{"formula": "Ge₂Si", "sg": "C2/m, #12", "case": "(010) biaxial strain, ε = +1%", "xc": "PET-OMAD-S (machine-learned potential)", "average volume per atom [Å^3/atom]": 22.0}
{"formula": "LaScO3", "sg": "P3m1", "case": "at 8 GPa", "xc": "HSE", "computed energy gap [eV]": 5.19, "observed": "LaScO3 (Pnma) at ambient pressure: band gap = 6.0 eV (onset of optical conductivity)"}
{"formula": "VSi", "sg": "Fm-3m, #225", "xc": "r²SCAN", "remark": "without LO-TO splitting", "highest optical phonon frequency at Γ [cm^-1]": 402}
{"formula": "Sr2HfTiO6", "sg": "P4/mmm", "xc": "GGA-PBEsol", "ΔH_f [eV atom⁻¹]": -3.36}
{"formula": "aluminum nitride", "case": "(11-20) biaxial strain, ε = +0.8%", "xc": "MEAM (force field)", "lowest zone-centre optic mode frequency (negative when imaginary) [cm^-1]": 188.2}
{"formula": "33R-silicon carbide", "case": "ε_[1-100] = +0.5%, uniaxial", "xc": "GGA-PBE", "average volume per atom [Å^3/atom]": 10.5, "observed": "unstrained SiC (P3m1): volume = 10.34 Å³/atom (diffraction)"}
{"formula": "ordered CrCl₁.₅I₁.₅", "sg": "Amm2, #38", "case": "at the lattice parameters of Ti₂Cl₃I₃", "xc": "rev-vdW-DF2", "largest local magnetic moment (spin contribution) [μ_B]": 2.893}
{"formula": "ordered In₁.₅Ga₀.₅O₃", "sg": "R3, #146", "xc": "HSE", "computed E_g (direct) [eV]": 2.766}
{"formula": "Au₂InSn", "sg": "P4/mmm, #123", "xc": "PET-OMat-S (machine-learned potential)", "remark": "doubtful: it relaxed to a cell whose proportions differ from the given one's by over 8%", "average volume per atom [Å^3/atom]": 22.2}
{"formula": "Sc₂AsN", "sg": "Cm, #8", "xc": "PET-OMAD-S (machine-learned potential)", "average volume per atom [Å^3/atom]": 18.9}
{"formula": "ordered Cd₀.₂₅Zn₀.₇₅S", "sg": "P3m1, #156", "xc": "HSE06@PBE", "computed energy gap [eV]": 2.50, "observed": "Cd0.25Zn0.75S (alloy, P63mc): band gap = 3.2 eV (film, optical absorption)"}
{"formula": "CdMnCl₄", "case": "two-dimensional crystal, +2% in-plane uniaxial strain perpendicular to the shortest lattice vector", "xc": "GGA-PBE", "largest local magnetic moment (spin contribution) [μ_B]": 4.462, "strain energy per atom [meV/atom]": 1.378, "σ_2D (uniaxial, tensile positive) [N/m]": 0.543}
{"formula": "1T-HfSe2", "sg": "P-3m1", "case": "+1% biaxial strain in the (0001) plane", "xc": "LDA", "strain energy per atom [meV/atom]": 2.196, "⟨σ_∥⟩ (tension positive) [GPa]": 1.479}
{"formula": "wurtzite Si₀.₅Ge₀.₅", "sg": "P6₃mc, #186", "xc": "GGA-PBE", "computed energy gap [eV]": 0.47, "observed": "Si0.5Ge0.5 (alloy, amorphous): optical gap = 1.45 eV (film, hydrogenated a-Si,Ge:H, about 50 at.% Ge, glow discharge, Tauc plot)"}
{"formula": "SrPCl", "sg": "I4mm", "xc": "GGA-PBEsol", "length of lattice vector a [Å]": 4.181, "lattice parameter c [Å]": 9.709, "crystal density [g cm⁻³]": 3.014, "mean nearest-neighbour (NN) spacing [Å]": 2.506}
{"formula": "stannite-type Cu₂HgSiTe₄", "xc": "GGA-PBE", "average volume per atom [Å^3/atom]": 28.9}
{"formula": "orthorhombic nickel germanide", "sg": "Pnma, #62", "case": "-1.5% axial strain along [001] at fixed cross-section", "xc": "LDA", "electronic DOS in a window of about ±0.2 eV centered on the Fermi energy [states/eV per atom]": 0.276, "strain energy per atom [meV/atom]": 2.032, "uniaxial tensile stress (negative in compression) [GPa]": -3.185}
{"formula": "Ca2AsCl", "sg": "P3m1", "case": "+1.5% biaxial strain in the (0001) plane", "xc": "LDA", "computed E_g (direct) [eV]": 1.654}
{"formula": "strontium digallide", "sg": "P6/mmm, #191", "case": "ε_[1-100] = -1.5%, uniaxial", "xc": "r²SCAN", "electronic DOS in a window of about ±0.2 eV centered on the Fermi energy [states/eV per atom]": 0.377, "⟨v_F⟩ [10⁵ m/s]": 6.170, "strain energy per atom [meV/atom]": 2.453, "uniaxial tensile stress (negative in compression) [GPa]": -1.984}
{"formula": "InGaSeTe", "sg": "P-6m2", "xc": "PBE+D3(BJ)", "length of lattice vector a [Å]": 4.054, "lattice parameter c [Å]": 16.55, "crystal density [g cm⁻³]": 5.516, "mean nearest-neighbour (NN) spacing [Å]": 2.611}
{"formula": "scheelite-type YAsO4", "sg": "I41/a", "xc": "PET-OMAD-S (machine-learned potential)", "average volume per atom [Å^3/atom]": 11.7, "observed": "YAsO4 (I41/amd): volume = 12.40 Å³/atom (diffraction)"}
{"formula": "TiO2-II", "sg": "Pbcn", "xc": "GFN1-xTB (tight binding)", "average volume per atom [Å^3/atom]": 9.2, "observed": "TiO2 (P42/mnm): volume = 10.39 Å³/atom (diffraction)"}
{"formula": "Hf3Sn", "sg": "Fm-3m", "xc": "PW91", "lowest zone-centre optic mode frequency (negative when imaginary) [cm^-1]": 81.66}
{"formula": "cadmium metaarsenate", "sg": "P-31m, #162", "xc": "GGA-PBEsol", "C33 [GPa]": 167.7, "C44 [GPa]": 42.07, "VRH Poisson's ratio": 0.307, "polycrystalline P-wave velocity [km/s]": 6.254, "S-wave velocity of the polycrystalline material [km/s]": 3.302, "θ_D from the mean sound velocity [K]": 491.1}
{"formula": "GeBi₂SeTe₃", "case": "two-dimensional crystal", "xc": "GGA-PBE", "remark": "doubtful", "CBM depth below vacuum [eV]": 5.08}
{"formula": "Ga₂TiO₅", "sg": "C2/c, #15", "case": "+1.6% axial strain along [010] at fixed cross-section", "xc": "PBE0", "computed energy gap [eV]": 4.63}
{"formula": "HfZrO4", "sg": "Pc", "xc": "GGA-PBE", "⟨d⟩ from the Zr site to its 6 NNs [Å]": 2.153}
{"formula": "EuAgO2", "sg": "R-3m", "xc": "r²SCAN", "remark": "doubtful: it includes the strain energy of another functional's geometry", "ΔH_f [eV atom⁻¹]": -2.10}
{"formula": "MgPb₂TeO₆", "sg": "Fm-3m, #225", "xc": "SevenNet-l3i5 (machine-learned potential)", "average volume per atom [Å^3/atom]": 13.2, "observed": "volume = 12.79 Å³/atom (diffraction)"}
{"formula": "Sr₂VTaO₆", "sg": "I4/m, #87", "xc": "PBE+U", "largest local magnetic moment (spin contribution) [μ_B]": 1.840}
{"formula": "SnZnSSe", "case": "two-dimensional crystal, at the lattice parameters of SnCdSSe", "xc": "HSE", "remark": "doubtful", "VBM depth below vacuum [eV]": 5.13}
{"formula": "Bi₂ScAlO₆", "sg": "P4/mmm, #123", "xc": "GGA-PBEsol", "lowest zone-centre optic mode frequency (negative when imaginary) [cm^-1]": -274.7}